Simulation summary

We ran r²SCAN+rVV10 on Hf4S5SeTe2 (P3m1) (lattice fixed to that of Mo4S5SeTe2) (remark: doubtful) and found that its electronic DOS in a window of about ±0.4 eV centered on the Fermi energy is 0.492 states/eV per atom. When Sb (Im-3m) is calculated with DFT-PBE, the electronic DOS in a window of about ±0.4 eV centered on the Fermi energy is 0.635 states/eV per atom and the energy difference ΔE with respect to the Pm-3m phase is 165.5 meV/atom. When Sr2Hg2CTe (P-6) is calculated with BLYP, the electronic DOS in a window of about ±0.4 eV centered on the Fermi energy is 0.270 states/eV per atom. When Re2SSe3 (P-6m2) is calculated with PBE+D3(BJ), the electronic DOS in a window of about ±0.4 eV centered on the Fermi energy is 0.682 states/eV per atom. When Ru4Pt2NiAl7 (P4mm) (uniaxial ε_[110] = -2.4%, ε_⊥ = 0) is calculated with DFT-PBEsol, the electronic DOS in a window of about ±0.4 eV centered on the Fermi energy is 0.440 states/eV per atom, the total energy per atom referenced to zero strain is 9.304 meV/atom and the axial stress under uniaxial loading (tensile positive) is -9.525 GPa. When WMoO4 (Pnc2) (lattice fixed to that of WTiO4) is calculated with RPBE, the electronic DOS in a window of about ±0.4 eV centered on the Fermi energy is 0.417 states/eV per atom. When Au2ZnSnSe4 (Aem2) is calculated with DFT-PBEsol, the electronic DOS in a window of about ±0.4 eV centered on the Fermi energy is 0.290 states/eV per atom and the relative energy E_rel (reference: I-4 ordering) is 42.40 meV/atom. When TaNbCN (P-6) (uniaxial ε_[0001] = +2%, ε_⊥ = 0) is calculated with DFT-PBE, the electronic DOS in a window of about ±0.4 eV centered on the Fermi energy is 0.355 states/eV per atom, the total energy per atom referenced to zero strain is 8.353 meV/atom and the axial stress under uniaxial loading (tensile positive) is 11.31 GPa. We ran optB88-vdW on Nb2Ti6Si7Ge (Pmmm) (under 4 GPa) and found that its electronic DOS in a window of about ±0.4 eV centered on the Fermi energy is 0.600 states/eV per atom. We ran DFT (r2SCAN) on Ir4CoCu4Al7 (Cmm2) and found that its electronic DOS in a window of about ±0.4 eV centered on the Fermi energy is 0.229 states/eV per atom, its spin polarization near the Fermi level is -24.41 % and its maximum local spin moment is 2.248 Bohr magnetons. When SiSe2 (Pa-3) is calculated with rev-vdW-DF2, the electronic DOS in a window of about ±0.4 eV centered on the Fermi energy is 0.450 states/eV per atom and the energy difference ΔE with respect to the Ibam phase is 356.2 meV/atom. We ran DFT (r2SCAN) on HfZrW2S8 (C2/m) and found that its electronic DOS in a window of about ±0.4 eV centered on the Fermi energy is 0.460 states/eV per atom. When HfTiVN3 (P-3m1) (33% unlike-species pairs, P-3m1 ordering) is calculated with DFT-PBE, the electronic DOS in a window of about ±0.4 eV centered on the Fermi energy is 0.534 states/eV per atom. When Ba2LaCu3O7 (Pmmm) (uniaxial ε_[001] = -3%, ε_⊥ = 0) is calculated with DFT-PBE (remark: doubtful), the electronic DOS in a window of about ±0.4 eV centered on the Fermi energy is 0.380 states/eV per atom. When Hf2NbGeO8 (C2/m) is calculated with DFT-PBEsol (remark: doubtful), the electronic DOS in a window of about ±0.4 eV centered on the Fermi energy is 0.172 states/eV per atom. We ran WC on Zr2Ti4NbN7 (R-3m) ((0001) biaxial strain, ε = +1.5%) and found that its electronic DOS in a window of about ±0.4 eV centered on the Fermi energy is 0.412 states/eV per atom. We ran DFT (r2SCAN) on NbWMo2Ge8 (Pmmm) (+2% axial strain in the [100] direction) and found that its electronic DOS in a window of about ±0.4 eV centered on the Fermi energy is 0.258 states/eV per atom. When Hf3Ta2S2Se8 (Cm) ((010) biaxial strain, ε = -1%) is calculated with DFT-PBE, the electronic DOS in a window of about ±0.4 eV centered on the Fermi energy is 0.323 states/eV per atom. When CoPdNi2Si8 (Cm) (+1.6% biaxial strain in the (010) plane, other dimensions held) is calculated with DFT (r2SCAN), the electronic DOS in a window of about ±0.4 eV centered on the Fermi energy is 0.210 states/eV per atom and the mean biaxial stress (tension positive) is 5.558 GPa. When Ba3HfNb2O9 (P4/mmm) is calculated with DFT-PBE, the electronic DOS in a window of about ±0.4 eV centered on the Fermi energy is 0.175 states/eV per atom. We ran DFT (r2SCAN) on PtBiSb (R3) ((0001) biaxial strain, ε = -0.5%) and found that its electronic DOS in a window of about ±0.4 eV centered on the Fermi energy is 0.235 states/eV per atom, its total energy per atom referenced to zero strain is 0.544 meV/atom and its mean biaxial stress (tension positive) is -0.766 GPa. We ran r²SCAN+rVV10 on Zn2Cd3Sn3O8 (P4mm) (at 3 GPa) and found that its electronic DOS in a window of about ±0.4 eV centered on the Fermi energy is 0.217 states/eV per atom. Experiment gives ZnFe2O4 (Fd-3m) an ordered moment of 3 μB (single crystal, for Fe, 6 K, single-crystal neutron diffraction). We ran WC on spinel ZnFe2O4 (ferromagnetically ordered) (remark: doubtful) and found that its electronic DOS in a window of about ±0.4 eV centered on the Fermi energy is 1.013 states/eV per atom and its maximum local spin moment is 3.186 Bohr magnetons. We ran DFT (LDA) on ZnAl2P2I2 (R3m) (under 4 GPa) and found that its electronic DOS in a window of about ±0.4 eV centered on the Fermi energy is 0.312 states/eV per atom. We ran DFT-PBE on Hf2Si6C5Ge3 (P3m1) (remark: doubtful: the average over energy may be far from the value at the Fermi level itself, and can even change the other way) and found that its electronic DOS in a window of about ±0.4 eV centered on the Fermi energy is 0.240 states/eV per atom. When TaNb5N6 (C2/m) ((001) biaxial strain, ε = +1%) is calculated with DFT-PBEsol, the electronic DOS in a window of about ±0.4 eV centered on the Fermi energy is 0.392 states/eV per atom and the mean biaxial stress (tension positive) is 6.242 GPa. We ran DFT-PBEsol on GaAlNAs (Pmc21) and found that its electronic DOS in a window of about ±0.4 eV centered on the Fermi energy is 0.075 states/eV per atom and its relative energy E_rel (reference: Pm ordering) is -9.061 meV/atom. When NbTaAl10 (P312) is calculated with DFT-PBE (remark: doubtful), the electronic DOS in a window of about ±0.4 eV centered on the Fermi energy is 0.484 states/eV per atom. When TaMoB4 (P-6m2) is calculated with TPSS, the electronic DOS in a window of about ±0.4 eV centered on the Fermi energy is 0.248 states/eV per atom. When CuAl2Se4 (Fd-3m) is calculated with WC (remark: doubtful), the electronic DOS in a window of about ±0.4 eV centered on the Fermi energy is 0.475 states/eV per atom. When TaHf2C2Si (P3m1) is calculated with DFT (LDA), the electronic DOS in a window of about ±0.4 eV centered on the Fermi energy is 0.319 states/eV per atom. When ThCoGa4 (Cmcm) (-3% axial strain in the [001] direction) is calculated with DFT (r2SCAN) (remark: doubtful: the k-mesh, or the interpolation on it, may be too coarse), the electronic DOS in a window of about ±0.4 eV centered on the Fermi energy is 0.384 states/eV per atom.